DFT results

the Ti-Nb-Al compound Ti₃NbAl₂ in P4/mmm, no. 123 was studied in GGA-PBEsol, where its average volume per atom equals 16.3 Å^3/atom.
barium ruthenium cobalt oxide (Ba₂RuCoO₆) in Fm-3m, no. 225 was studied in GGA-PBEsol, where its average volume per atom equals 12.4 Å^3/atom.
Within rev-vdW-DF2, ordered GaTe₀.₅Se₀.₅ in P6₃mc, no. 186 is found to have an average volume per atom of 27.9 Å^3/atom.
Within PET-OMat-S (machine-learned potential), the Mn-Co-Sn compound Mn₂CoSn in F-43m, no. 216 (under 10 GPa) is found to have an average volume per atom of 12.8 Å^3/atom.
BiZnPTe in R-3m, no. 166 was studied in rev-vdW-DF2, where its average volume per atom equals 26.1 Å^3/atom.
Within r²SCAN+rVV10, lanthanum tin bromide (La₂SnBr₂) in R-3m, no. 166 is found to have an average volume per atom of 35.8 Å^3/atom.
lutetium nitride (LuN₂) in Fm-3m, no. 225 was studied in PET-OMat-S (machine-learned potential), where its average volume per atom equals 12.8 Å^3/atom.
Within GGA-PBEsol, Nb₂MoWPt₂Al₁₀ in Fmm2, no. 42 (under 5 GPa) is found to have an average volume per atom of 14.7 Å^3/atom.
Within SevenNet-0 (machine-learned potential), LaYCN₂O₂ in P3m1, no. 156 is found to have an average volume per atom of 15.5 Å^3/atom.
Within EAM (force field), the Cu-Co-Pt-Ni compound Cu₃Co₂PtNi₂ in Fmmm, no. 69 is found to have an average volume per atom of 11.4 Å^3/atom.
Ta3NbMo2 in I4/mmm (I4/mmm order with 67% unlike pairs) was studied in PET-OMAD-S (machine-learned potential), where its average volume per atom equals 16.7 Å^3/atom.
the Ni-Ag-In compound NiAg₅In₄ in C2/m, no. 12 (+2.4% isotropic strain within the (001) plane) was studied in GGA-PBEsol, where its average volume per atom equals 20.4 Å^3/atom.
Within BEEF-vdW, stannite-type Cu₂CdSnTe₄ (-1.2% isotropic strain within the (110) plane) is found to have an average volume per atom of 31.6 Å^3/atom.
lead tin selenide (Pb₃Sn₂Se₅) in I4/mmm, no. 139 (+0.5% isotropic strain within the (001) plane) was studied in MACE-MPA-0 (machine-learned potential), where its average volume per atom equals 29.5 Å^3/atom.
Within r²SCAN, Na2SnI4 in Cmmm is found to have an average volume per atom of 38.6 Å^3/atom.
C10H4N2S2 in P21/c (+3% biaxial strain in the (010) plane) was studied in HSE06+D3(BJ), where its average volume per atom equals 12.7 Å^3/atom. When unstrained C10H4N2S2 (P21/c) is measured, the volume is 12.86 Å³/atom (293 K, diffraction).